Experimentally, Nb2MgO6 (Pbcn) has an optical gap of 4.2 eV (single crystal, 15 K, optical absorption edge). Nb2MgO6 (P-31m, trigonal) was studied in r2SCAN, where its calculated Eg equals 3.56 eV.

Within r2SCAN, Eu6ClF13 (P21/m) is found to have a formation energy from the elements of -4.09 eV/atom.

Within HSEsol, Bi8Ba8HCl39 (P2, monoclinic) is found to have a calculated Eg of 2.64 eV.

Within r2SCAN, HfTh2C2Se2 (I4_1/acd, tetragonal) is found to have a B0 of 93 GPa.

CsAsSeS5 (Pnma, orthorhombic) was studied in r2SCAN+rVV10, where its formation energy from the elements equals -0.38 eV/atom.

Within r2SCAN, CdBaO2 (P3_221, trigonal) is found to have a formation energy from the elements of -1.99 eV/atom.

Within r2SCAN, RbTeOF5 (P1) is found to have a calculated Eg of 3.66 eV.

tetragonal WSi2 (I4/mmm) was studied in r2SCAN, where its magnetic moment equals 0.00 μB/atom.

Sc4Mg3O9(311) (C2/m, monoclinic) was studied in PBEsol, where its surface energy γ equals 1.32 J m⁻².

Within r2SCAN, Co4YB2C (Cmmm, orthorhombic) (elements: metals) is found to have a lowest antisite pair formation energy of 1.93 eV.

SrSeO3 (Pnma, orthorhombic) was studied in r2SCAN+rVV10, where its theoretical density equals 4.68 g/cm³, its formation energy with respect to competing phases equals 39 meV/atom and its atomisation energy per atom equals 4.71 eV/atom.

Measurements on PdFe (P4/mmm) find an ordered moment of 3.01 μB (for Fe, extrapolated from room temperature to 0 K, by neutron diffraction). Measurements on PdFe (L1_0, P4/mmm) find a saturation magnetisation of 1.382 T (298 K). L10 PdFe was studied in r2SCAN, where its maximum local magnetic moment equals 3.27 μ_B, its μ_0M_s equals 1.49 T, its absolute spin polarisation at the Fermi level equals 59 % and its energy by which FM order is favored over the best competing order equals 88 meV per magnetic atom.